| formula | space group | case | method | remark | result | experimental value |
|---|---|---|---|---|---|---|
| WMo3Se8 | P-6m2 | - | rev-vdW-DF2 | - | atomic volume 20.5 Å^3/atom | - |
| SiGeC14 | Imm2 | +3% biaxial strain in the (001) plane | rSCAN | - | calculated energy band gap 1.74 eV | - |
| ordered Mg0.25Zn0.75O | P3m1 | uniaxial ε_[1-100] = +1.6%, ε_⊥ = 0 | LDA | - | hole effective mass m_h* harmonically averaged over directions 0.639 mₑ; strain energy E_s 1.796 meV/atom; uniaxial stress (tension positive) 3.476 GPa | - |
| Ca2TiSnO6 | Amm2 | - | rigid-ion Morse (force field) | doubtful | bulk modulus 167 GPa | - |
| spinel MgGa2O4 | Fd-3m | +2% biaxial strain in the (001) plane, other dimensions held | PBE | - | strain energy E_s 8.583 meV/atom; avg. in-plane stress (+ = tension) 6.434 GPa | - |
| Nb2TiSnS8 | P3m1 | - | r²SCAN+D3(BJ)-ATM | - | atomic volume 20.4 Å^3/atom | - |
| NiPtSi2 | Pmn21 | - | LDA | - | electronic DOS in a window of about ±0.2 eV centered on the Fermi energy 0.270 states/eV per atom | - |
| BaFCl | P4/nmm | (100) in-plane biaxial strain of -0.5% | GLLB-SC | - | hole effective mass m_h* harmonically averaged over directions 1.855 mₑ | - |
| PbSeO3 | - | freestanding sheet | PBE0@PBE | - | calculated minimum direct band gap 5.773 eV | - |
| Al3NiCoAg | P3m1 | - | PET-OMat-S (machine-learned potential) | - | bulk modulus 133 GPa | - |
| FePt3 | Cmmm | (001) in-plane biaxial strain of +4.5%, no out-of-plane cell relaxation | PBE | - | electronic DOS in a window of about ±0.2 eV centered on the Fermi energy 1.041 states/eV per atom; spin polarization near the Fermi level -36.42 %; largest atomic spin magnetic moment 3.348 Bohr magnetons | unstrained FePt3 (Cu3Au type, Pm-3m): ordered moment 3.3 μB (for Fe, atomically ordered, neutron diffraction) |
| TaNbP2 | P-6m2 | - | PET-OMAD-S (machine-learned potential) | - | elastic stiffness coefficient c44 94.12 GPa; Poisson's ratio ν_H in the Hill approximation 0.366; polycrystalline longitudinal sound velocity 5.258 km/s; speed of sound (shear waves, polycrystal) 2.419 km/s; elastic Debye temperature θ_D 324.4 K | - |
| rutile-type RuO2 | - | (001) in-plane biaxial strain of -2.4% | r2SCAN | - | electronic DOS in a window of about ±0.2 eV centered on the Fermi energy 0.445 states/eV per atom | - |
| ScInS3 | - | sheet, on the lattice of ScInSe3 | PBE | without LO-TO splitting | highest optical phonon frequency at Γ 366 cm⁻¹ | - |
| ordered In0.5Al0.5N | P3m1 | -1% axial strain in the [0001] direction | PBEsol | - | atomic volume 12.8 Å^3/atom | - |
| ordered In0.5Ga0.5S0.5Te0.25Se0.25 | P3 | - | PET-MAD-S 1.6+D3(BJ) (machine-learned potential) | - | bulk modulus 24 GPa | - |
| Nb4CN3 | Pmn21 | - | PET-MAD-S 1.6 (machine-learned potential) | - | ΔH_f -1.17 eV/atom | - |
| Zn17La2 | R-3m | +0.75% axial strain in the [1-100] direction | PBE | - | length of lattice vector a 9.178 Å; lattice parameter c 13.32 Å; mass density 7.157 g/cm3; mean distance to the closest neighbouring atom 2.670 Å; minimum distance from La to its nearest neighbors 3.175 Å; maximum first-shell bond length around lanthanum 3.504 Å | unstrained Zn17La2 (R-3m): a = 9.132, c = 13.334 Å (diffraction) |
| Ge3C | P3m1 | strained +1.12% in shear between [11-20] and [1-100] | GFN1-xTB (tight binding) | - | electronic DOS in a window of about ±0.2 eV centered on the Fermi energy 0.106 states/eV per atom; strain energy E_s 0.234 meV/atom; shear stress τ 0.360 GPa | - |
| α-Ga2O3 | R-3c | (0001) in-plane biaxial strain of -1.6% | PBEsol | - | hole effective mass m_h* harmonically averaged over directions 1.264 mₑ; strain energy E_s 7.572 meV/atom; avg. in-plane stress (+ = tension) -7.639 GPa | - |
| HfTe2 | P-3m1 | -1.5% axial strain in the [1-100] direction | optB88-vdW | - | electronic DOS in a window of about ±0.2 eV centered on the Fermi energy 0.176 states/eV per atom; mean Fermi velocity ⟨v_F⟩ 3.914 10⁵ m/s; strain energy E_s 1.708 meV/atom; uniaxial stress (tension positive) -1.175 GPa | - |
| Ni6HfGe3Si3 | P-6m2 | (0001) in-plane biaxial strain of -2.25%, no out-of-plane cell relaxation | PET-MAD-S 1.6 (machine-learned potential) | - | strain energy E_s 14.90 meV/atom; avg. in-plane stress (+ = tension) -8.995 GPa | - |
| CsVMo2O8 | P-3m1 | at 8 GPa | PBEsol | - | length of lattice vector a 5.539 Å; lattice parameter c 7.010 Å; mass density 4.491 g/cm3; mean distance to the closest neighbouring atom 1.860 Å; minimum distance from Cs to its nearest neighbors 2.853 Å; maximum first-shell bond length around cesium 3.198 Å | CsVMo2O8 (P-3m1) at ambient pressure: a = 5.662, c = 7.976 Å (diffraction) |
| HfSeTe | - | freestanding sheet, both in-plane lattice constants changed by +3% | r2SCAN | doubtful | VBM depth below vacuum 5.31 eV | - |
| TaSi5C5Sn | P3 | +3% uniaxial strain along [11-20] | PBE | - | lattice parameter c 5.070 Å; mass density 5.503 g/cm3; mean distance to the closest neighbouring atom 2.000 Å; minimum distance from Ta to its nearest neighbors 2.489 Å; maximum first-shell bond length around tantalum 2.611 Å; avg. transverse strain ε_T -0.897 % | - |
| H2MnO2 | - | freestanding sheet, both in-plane lattice constants changed by +2% | PW91 | - | VBM depth below vacuum 2.25 eV | - |
| BiF3 | P63/mmc | - | PBE+D3(BJ) | - | ΔH_f -2.45 eV/atom | BiF3 (phase not stated): formation enthalpy -910.8 kJ/mol, or -2.36 eV/atom (298 K) |
| YNaCs2Cl6 | P4/mmm | ordering with P4/mmm symmetry, 33% of pairs unlike | r2SCAN | - | mass density 3.089 g/cm3; mean distance to the closest neighbouring atom 2.804 Å | - |
| klockmannite CuSe | P63/mmc | (0001) in-plane biaxial strain of +2% | PBEsol | - | length of lattice vector a 4.039 Å; lattice parameter c 17.05 Å; mass density 5.896 g/cm3; mean distance to the closest neighbouring atom 2.385 Å; minimum distance from Cu to its nearest neighbors 2.332 Å; maximum first-shell bond length around copper 2.440 Å | unstrained CuSe (hexagonal, P63/mmc): a = 3.94, c = 17.26 Å; unstrained CuSe (klockmannite, P63/mmc): density 6.122 g/cm³ (298 K, X-ray density) |
| hexagonal close-packed Li | - | (11-20) in-plane biaxial strain of +3.6%, no out-of-plane cell relaxation | PBEsol | - | lowest zone-center optical phonon frequency (negative if imaginary) 105.2 cm⁻¹ | - |
| CuFeNi6 | Cmmm | - | PBEsol | - | mass density 9.256 g/cm3; mean distance to the closest neighbouring atom 2.451 Å; length of lattice vector a 6.971 Å; cell length b 13.95 Å; lattice parameter c 3.479 Å; average Cu-site bond length (12 nearest neighbors) 2.471 Å | - |
| Pt3PdGe2Si2 | Pm | (001) in-plane biaxial strain of +1.2% | LDA | - | electronic DOS in a window of about ±0.2 eV centered on the Fermi energy 0.259 states/eV per atom | - |